First-principles data

When BaReO₃Cl₃ (space group P2₁, no. 4) is calculated with r²SCAN+rVV10, the calculated band gap is 2.75 eV.
When cerium hexaboride (CeB₆) (space group Pm-3m, no. 221) is calculated with the free ion's multiplets, the free f ion's effective moment at 300 K is 2.6 μB.
We ran r2SCAN meta-GGA on tetragonal rubidium hexaiodostannate(IV) and found that its volume is 44.0 Å³ per atom. In experiments on Rb2SnI6 (Fm-3m), the volume is 43.36 Å³/atom (diffraction).
We ran r2SCAN meta-GGA on Co₂MnSe₄ (space group Fd-3m, no. 227) and found that its density is 6.15 g/cm³ and its cohesive energy is 3.74 eV/atom.
When NaY₂NbO₆ (space group R3, no. 146) is calculated with r²SCANh, the calculated band gap is 5.45 eV.
We ran r2SCAN meta-GGA on CaV₂N₂ (space group R-3m, no. 166) and found that its energy of formation is -1.01 eV per atom.
When dicesium selenide (Cs₂Se) (space group Fm-3m, no. 225) is calculated with HSE06 hybrid DFT, the calculated band gap is 2.69 eV.
We ran r²SCAN, on the structure from HSEsol on Rb₂CuP₃S₉ (space group P1, no. 1) and found that its electronic permittivity in r2SCAN is 3.57.
We ran r2SCAN meta-GGA on LaAuSn (space group Pnma, no. 62) and found that its net moment is 0.00 μB per atom.
When CuHfNS (space group R-3m) is calculated with r2SCAN meta-GGA, the net moment is 0.00 μB per atom.
When RbFe2F6 (space group Imm2) is calculated with r²SCAN+U, the energy of formation is -2.71 eV per atom.
When PtSbI (space group P42/mmc) is calculated with r²SCAN+rVV10, the bulk modulus is 40 GPa.
We ran r2SCAN meta-GGA on zircon-type scandium orthoarsenate and found that its calculated band gap is 4.61 eV.
When rock-salt lanthanum monoxide is calculated with r²SCAN+rVV10, the net moment is 0.00 μB per atom.
When gadolinium oxide hydroxide (GdO(OH)) (space group Pmn2₁, no. 31) is calculated with r²SCAN+rVV10, the lead of parallel spins over the best other order is -4.2 meV per magnetic atom.
When Au4IrO4 (space group I4/m) is calculated with r2SCAN meta-GGA, the volume is 23.4 Å³ per atom.
We ran r²SCAN+U on Li4AgFeCl8 (space group C2/m) and found that its volume is 19.5 Å³ per atom.
When TlAu₃S₂ (space group R-3m, no. 166) is calculated with r²SCAN+rVV10, the density is 8.68 g/cm³ and the energy above competing phases is 60 meV/atom.
When Au3TaS4 (space group P-43m) is calculated with r2SCAN meta-GGA, the net moment is 0.00 μB per atom.
We ran r2SCAN meta-GGA on LiTbAl₆ (space group Fm-3m, no. 225) (remark: 4f moments left out) and found that its net moment is 0.00 μB per atom.
When LiIrF₆ (space group R-3, no. 148) is calculated with r2SCAN meta-GGA, the density is 5.29 g/cm³, the energy above competing phases is -29 meV/atom and the cohesive energy is 3.84 eV/atom.
We ran r2SCAN meta-GGA on KMgMoF₆ (space group Pmma, no. 51) and found that its volume is 14.7 Å³ per atom.
We ran DFT (PBE) on Gd₃CHSe₂ (space group P6₃/mmc, no. 194) and found that its largest atomic moment is 6.89 μB, its magnetisation is 0.60 T and its lead of parallel spins over the best other order is -6 meV per magnetic atom.
When LaLuAl₄ (space group F-43m, no. 216) is calculated with r2SCAN meta-GGA, the volume is 20.8 Å³ per atom.
When LaCl2 (space group I4/mmm) is calculated with DFT (PBE), the energy of formation is -2.14 eV per atom.
When orthorhombic LuFeO₃ (compare: mixture) is calculated with DFT-LDA, the volume in LDA is 9.54 Å³ per atom, the formation energy in LDA is -2.693 eV per atom and the largest moment on an atom in LDA is 0.91 μB. Experiment gives it a volume of 10.94 Å³/atom (diffraction).
When argentic fluoride (AgF₂) (space group P4₁2₁2, no. 92) is calculated with r2SCAN meta-GGA, the energy above competing phases is 21 meV/atom.
We ran r2SCAN meta-GGA on CeSn₃ (space group Pm-3m, no. 221) and found that its energy of formation is -0.54 eV per atom. Experiment gives CeSn3 (Pm-3m) a formation enthalpy of -234 kJ/mol, or -0.607 eV per atom (give or take 0.021, by direct calorimetry).
We ran HSE06 hybrid DFT on 10H-carborundum (space group P3m1, no. 156) and found that its calculated band gap is 2.90 eV. Measurements on SiC (2H, P63mc) find a band gap of 3.3 eV (298 K, indirect, approximate).
When GdZrF₇ (space group P2₁, no. 4) is calculated with r2SCAN meta-GGA, the energy of formation is -4.18 eV per atom.
We ran r²SCAN+rVV10 on NaAs₄O₆Br (space group C2/m, no. 12) and found that its density is 4.08 g/cm³, its energy above competing phases is 20 meV/atom and its cohesive energy is 4.04 eV/atom.
When Ca₂CrWO₆ (space group P2₁/c, no. 14) is calculated with r2SCAN meta-GGA, the largest atomic moment is 2.19 μB, the magnetisation is 0.21 T, the size of the spin polarisation at Fermi level is 100 % and the lead of parallel spins over the best other order is 72 meV per magnetic atom.